Calculated properties

HSEsol predicts that Cu2 Ni1 Te3 in No. 187 has a maximum site-projected spin moment of 0.896 μB.
PBE+U gives double perovskite Ca2FeMoO6 a maximum site-projected spin moment of 3.730 μB. When it is measured, the ordered moment is 4 μB (for Fe, neutron diffraction).
GGA-PBEsol gives Eu2Sc2CAs2 in P-6m2 a maximum site-projected spin moment of 6.500 μB.
DFT-LDA gives PbVO3 in P4mm (spins alternating (001) planes) a maximum site-projected spin moment of 1.039 μB.
r2SCANh gives M'-type dysprosium orthotantalate (-1% uniaxial strain parallel to [010]) (remark: not the ground state) a maximum site-projected spin moment of 4.940 μB.
GGA-PBE predicts that L21 Co2FeAl has a maximum site-projected spin moment of 2.740 μB, a ν_VRH of 0.273, a polycrystalline longitudinal sound velocity of 6.701 km/s, a shear sound speed (polycrystalline) of 3.744 km/s and a Debye temperature from elastic constants of 548.9 K. Measurements on CoFe0.5Al0.5 (Pm-3m) find an ordered moment of 2.68 μB (film, 10 nm, for Fe, 300 K, XMCD sum rules).
GGA-PBEsol predicts that perovskite rubidium trifluoromanganate has a maximum site-projected spin moment of 4.102 μB.
vdW-DF-cx gives Au1 Cr1 O2 in No. 166 (at 10 GPa) a maximum site-projected spin moment of 2.808 μB.
HSE06 hybrid DFT gives ZrVSe4 in Pc (-3.6% biaxial strain in the (001) plane, other dimensions held) a maximum site-projected spin moment of 1.553 μB.
r2SCAN meta-GGA gives Ag1 Cr3 O8 Y1 in No. 156 a maximum site-projected spin moment of 2.390 μB.
PBE+U predicts that Fe1 In1 Mn1 O4 in No. 74 has a maximum site-projected spin moment of 4.550 μB.
DFT-LDA gives Ga1 S2 Se2 V1 in No. 6 (+2.4% shear deformation between [001] and [010]) (remark: doubtful) a maximum site-projected spin moment of 0.000 μB.
r2SCAN meta-GGA gives Ba3 Cr2 O9 Sn1 in No. 186 a maximum site-projected spin moment of 2.680 μB.
PBE+U predicts that Cr1 F6 K1 Na1 in No. 186 has a maximum site-projected spin moment of 2.000 μB.
GGA-PBE gives huntite-type GdGa3B4O12 a maximum site-projected spin moment of 6.783 μB.
PBE+U gives Cs2 Ni2 O3 in No. 14 a maximum site-projected spin moment of 1.560 μB.